First-principles data

r²SCAN+rVV10 run on RbCsH2 (Fm-3m) finished: hydrogenic acceptor ionization energy EA = 83.45 meV, orbit radius of an acceptor-bound hole in the hydrogenic model = 7.7 Å, donor level depth EC − ED (hydrogenic model) = 62.74 meV, donor Bohr radius = 10.2 Å, static relative permittivity εr screening a point charge = 11.2
PET-OMat, on slabs that it relaxed and DFT didn't run on Th2N2Se (P-3m1) finished: weighted surface energy of the Wulff shape (slabs relaxed by MLIP only) = 0.72 J/m2, area fraction of the dominant facet family in the Wulff shape (slabs relaxed by MLIP only) = 86 %, Wulff shape flatness (slabs relaxed with an MLIP only) = 1, elongation ratio of the Wulff construction (ML-potential-relaxed slabs, no DFT relaxation) = 1.31, equilibrium morphology sphericity from slabs optimized solely with a machine learning force field = 0.82
r²SCAN+rVV10 run on IrY (Cmcm), (010) slab finished: workfunction = 3.4 eV
r²SCAN run on Na2O2 (P6_3/mmc) finished: formation energy per atom = -1.2 eV per atom [experimental value: Na2O2 (hexagonal, P-62m): formation enthalpy -510 kJ/mol (298 K)]
r²SCAN run on calcite-type AlBO3 (R-3c) finished: volume = 8 Å^3/atom [experimental value: volume 7.91 Å³/atom (diffraction)]
r²SCAN+rVV10 run on GaGeTe (R-3m) finished: magnetization M = 0.0 μB per atom
PBEsol against the same mixture run on AcAlO3 (Pm-3m), compare: mixture finished: PBEsol decomposition energy ΔE_decomp (compound minus competing-phase mixture) = -130 meV per atom
r²SCAN run on La4Ba3O9 (R-3m) finished: magnetization M = 0.0 μB per atom
r²SCAN+rVV10 run on BiRhZr (F-43m), (110) slab finished: ionization potential (semilocal DFT) = 4.23 eV, semilocal EA = 3.08 eV
the study of doping limits (r²SCAN, against HSE06's band edges) run on PdGaCl5 (Pnna) finished: n-type doping limit below the CBM = 0.11 eV
PBE run on SrY4In5 (P4/mmm), (110) surface finished: workfunction = 3.5 eV
Our DFT code (PBEsol) run on HfO2: polar orthorhombic HfO2 with 1 C and 1 La added, and 1 Hf and 2 O removed, in charge state +1, structure 57befd finished: total energy change from the initial state = -0.76 eV
VASP (PBE+U) run on Al6Ga30N36:Zn finished: hole capture barrier height = 0.0604 eV, log10(h⁺ capture coeff.) = -5.12 cm³/s
r²SCAN+rVV10 run on Ga2NiLi (Fm-3m), (331) slab, no spin finished: surface energy γ = 1.2 J/m2
r²SCAN run on AlInS3 (C2/m) finished: volume = 22 Å^3/atom
r²SCAN+rVV10 run on BaLaI5 (P21/m) finished: formation energy per atom = -1.8 eV per atom
LDA run on Ta2Ba5O10 (C2), compare: mixture finished: V0 (LDA) = 15.50 Å^3/atom, energy of formation ΔEf (DFT-LDA) = -3.245 eV per atom
r²SCAN run on Ag3SBr (R32) finished: magnetization M = 0.0 μB per atom
optB86b-vdW run on delafossite AgInO2 (R-3m) finished: calculated bandgap energy = 0.3 eV [experimental value: band gap 2.05 eV (3-layer polytype, powder, diffuse reflectance)]
Our DFT code (PBEsol) run on 40 nm Si:P ([P] = 4×10²⁰ cm⁻³) on Si:B ([B] = 3×10¹⁷ cm⁻³) after a 1200 °C/0.001 s anneal finished: R_□ = 129 Ω/sq, N_active at the surface = 32.5 10¹⁹ cm⁻³
Our DFT code (PBEsol) run on MgO: MgO with 2 B and 1 C added, and 1 Mg removed, in charge state −2, structure 54451d finished: total energy change from the initial state = -2.86 eV
r²SCAN run on CaSi2B2O8 (Pnma) finished: volume = 10 Å^3/atom [experimental value: volume 10.45 Å³/atom (298 K, diffraction)]
r²SCAN run on LaTi3SnBi3 (Fmmm) finished: magnetization M = 0.0 μB per atom
r²SCAN+rVV10 run on FeOBr (Pmmn) finished: volume = 18 Å^3/atom